crystal & symmetry & system & measured & theory & result \\
\hline
Al$_3$ScB$_2$N$_6$ & P3m1, #156 & - & - & DFT-PBE & lattice parameter a 3.019 Å; lattice constant c 14.82 Å; volumetric mass density 3.287 g/cm^3; ⟨d$_{NN}$⟩ 1.752 Å; minimum first-shell coordination distance d$_{min}$ of Al 1.857 Å; longest Al–neighbour distance in the first coordination sphere 1.913 Å \\
Tl$_{10}$FeLa$_2$ & I4/mmm, #139 & - & - & DFT-PBE & lattice parameter a 4.787 Å; lattice constant c 36.44 Å \\
Al$_4$GaSb$_5$ & R3m, #160 & biaxially strained by +1.5% in the (0001) plane & - & DFT-PBE & lattice parameter a 4.472 Å; lattice constant c 53.52 Å; volumetric mass density 4.227 g/cm^3; ⟨d$_{NN}$⟩ 2.700 Å; minimum first-shell coordination distance d$_{min}$ of Al 2.698 Å; longest Al–neighbour distance in the first coordination sphere 2.724 Å \\
AlGa$_2$N$_3$ & I-4m2, #119 & - & - & DFT-PBEsol & lattice parameter a 3.155 Å; lattice constant c 13.34 Å; volumetric mass density 5.215 g/cm^3; ⟨d$_{NN}$⟩ 1.921 Å \\
CuI (copper monoiodide) & R3m, #160 & - & CuI (marshite, F-43m): density 5.6 g/cm³ (given as specific gravity) & PBE+D3(BJ) & lattice parameter a 4.208 Å; lattice constant c 41.49 Å; volumetric mass density 5.963 g/cm^3; ⟨d$_{NN}$⟩ 2.579 Å; shortest Cu nearest-neighbor distance 2.574 Å \\
H$_2$MnFeO$_4$ & Pmc2$_1$, #26 & - & - & DFT-r2SCAN & lattice parameter a 3.050 Å; unit-cell edge length b 4.536 Å; lattice constant c 9.750 Å; volumetric mass density 4.353 g/cm^3; ⟨d$_{NN}$⟩ 1.396 Å; minimum first-shell coordination distance d$_{min}$ of H 0.990 Å \\
monoclinic ZrO2 & P21/c & - & a = 5.147, b = 5.205, c = 5.319 Å (powder XRD, on the paper's own axes), density 5.69 g/cm³ (baddeleyite) & DFT-PBEsol & lattice parameter a 5.128 Å; unit-cell edge length b 5.212 Å; lattice constant c 5.295 Å; volumetric mass density 5.864 g/cm^3; ⟨d$_{NN}$⟩ 2.083 Å; interaxial angle β in the conventional cell 99.61 degrees \\
WMoN2 & Pmm2 & - & - & DFT-r2SCAN & lattice parameter a 2.860 Å; unit-cell edge length b 2.872 Å; lattice constant c 4.967 Å; volumetric mass density 12.53 g/cm^3; ⟨d$_{NN}$⟩ 2.171 Å; minimum first-shell coordination distance d$_{min}$ of W 2.154 Å \\
MoNbN$_2$ & P-3m1, #164 & biaxially strained by -1% in the (0001) plane & - & DFT-r2SCAN & lattice parameter a 2.859 Å; lattice constant c 5.786 Å; volumetric mass density 8.791 g/cm^3; ⟨d$_{NN}$⟩ 2.186 Å; minimum first-shell coordination distance d$_{min}$ of N 2.177 Å; longest N–neighbour distance in the first coordination sphere 2.213 Å \\
beta′-ZnAg & - & - & a = 3.156 Å (CsCl type) & DFT-r2SCAN & lattice parameter a 3.142 Å; volumetric mass density 9.276 g/cm^3; ⟨d$_{NN}$⟩ 2.721 Å; minimum first-shell coordination distance d$_{min}$ of Ag 2.721 Å; longest Ag–neighbour distance in the first coordination sphere 2.721 Å \\
Cu$_7$Rh$_4$Gd$_3$Dy$_{10}$ & R3m, #160 & - & - & PBE+U & lattice parameter a 9.741 Å; lattice constant c 20.10 Å \\
GaIn$_5$Pt$_3$Gd & Pmmn, #59 & - & - & PBE+U & lattice parameter a 4.522 Å; unit-cell edge length b 7.928 Å; lattice constant c 12.11 Å \\
Al$_2$Ga$_2$SbAs$_3$ & R3m, #160 & biaxially strained by +4.5% in the (11-20) plane & - & DFT-PBEsol & lattice parameter a 8.426 Å; lattice constant c 20.96 Å; volumetric mass density 4.321 g/cm^3; ⟨d$_{NN}$⟩ 2.524 Å; minimum first-shell coordination distance d$_{min}$ of Ga 2.507 Å; longest Ga–neighbour distance in the first coordination sphere 2.673 Å \\
AlGaIn2N4 & Pm, #6 & -1% uniaxial strain along [010] & - & DFT-r2SCAN & lattice parameter a 5.492 Å; unit-cell edge length b 3.303 Å; lattice constant c 5.800 Å; volumetric mass density 6.035 g/cm^3; ⟨d$_{NN}$⟩ 1.963 Å; minimum first-shell coordination distance d$_{min}$ of Al 1.860 Å \\
Ta$_3$CN$_2$ & Amm2, #38 & biaxially strained by +1.5% in the (010) plane & - & DFT-PBEsol & lattice parameter a 2.955 Å; unit-cell edge length b 9.062 Å; lattice constant c 5.249 Å; volumetric mass density 13.77 g/cm^3; ⟨d$_{NN}$⟩ 2.094 Å; minimum first-shell coordination distance d$_{min}$ of N 2.035 Å \\
Pd$_2$TiTaSi$_4$ & Pm, #6 & P = 2.5 GPa & - & DFT-PBE & lattice parameter a 4.781 Å; unit-cell edge length b 3.642 Å; lattice constant c 6.921 Å; volumetric mass density 7.638 g/cm^3; ⟨d$_{NN}$⟩ 2.489 Å; minimum first-shell coordination distance d$_{min}$ of Pd 2.456 Å \\
SrTb2Fe6As6 & Immm & - & - & DFT-PBE & lattice parameter a 3.991 Å; unit-cell edge length b 10.30 Å; lattice constant c 12.00 Å \\
Ni$_3$PtSi$_4$ & Pmc2$_1$, #26 & biaxially strained by -3% in the (001) plane & - & DFT-PBE & lattice parameter a 3.307 Å; unit-cell edge length b 11.19 Å; lattice constant c 5.457 Å; volumetric mass density 7.955 g/cm^3; ⟨d$_{NN}$⟩ 2.299 Å; minimum first-shell coordination distance d$_{min}$ of Pt 2.380 Å \\
SnO$_2$ (tin(IV) oxide) & C2, #5 & biaxially strained by +2% in the (001) plane & unstrained SnO2 (tetragonal, hexagonal or orthorhombic): density 6.95 g/cm³ & DFT-PBEsol & lattice parameter a 8.871 Å; unit-cell edge length b 14.41 Å; lattice constant c 5.663 Å; volumetric mass density 3.045 g/cm^3; ⟨d$_{NN}$⟩ 1.950 Å; minimum first-shell coordination distance d$_{min}$ of O 1.939 Å \\
SnMgSSe & P-6m2 & at 4 GPa & - & rev-vdW-DF2 & lattice parameter a 3.739 Å; lattice constant c 14.71 Å; volumetric mass density 4.737 g/cm^3; ⟨d$_{NN}$⟩ 2.559 Å; average of the 3 shortest interatomic distances from the Mg site 2.455 Å \\
tellurium-I & - & biaxially strained by +1.6% in the (0001) plane & unstrained Te (A8, P3121): density 6.23 g/cm³ (X-ray); unstrained Te (α, P3121): a = 4.45, c = 5.93 Å & PBE+D3(BJ) & lattice parameter a 4.379 Å; lattice constant c 5.902 Å; volumetric mass density 6.486 g/cm^3; ⟨d$_{NN}$⟩ 2.909 Å; minimum first-shell coordination distance d$_{min}$ of Te 2.909 Å; longest Te–neighbour distance in the first coordination sphere 2.909 Å \\
Sn$_3$SiC$_2$ & P3m1, #156 & P = 4 GPa & - & rVV10 & lattice parameter a 3.260 Å; lattice constant c 12.04 Å; volumetric mass density 6.117 g/cm^3; ⟨d$_{NN}$⟩ 2.136 Å; minimum first-shell coordination distance d$_{min}$ of Si 2.017 Å; longest Si–neighbour distance in the first coordination sphere 2.017 Å \\
Cd$_8$S$_5$Se$_3$ & Pm, #6 & uniaxially strained by +0.5% along [001] & - & DFT (LDA) & lattice parameter a 6.757 Å; unit-cell edge length b 4.138 Å; lattice constant c 14.46 Å; volumetric mass density 5.326 g/cm^3; ⟨d$_{NN}$⟩ 2.520 Å; minimum first-shell coordination distance d$_{min}$ of Se 2.588 Å \\
cubic NbEuO$_3$ & - & - & a = 4.028 Å (cubic perovskite) & DFT-PBEsol & lattice parameter a 4.005 Å; volumetric mass density 7.569 g/cm^3; ⟨d$_{NN}$⟩ 2.168 Å \\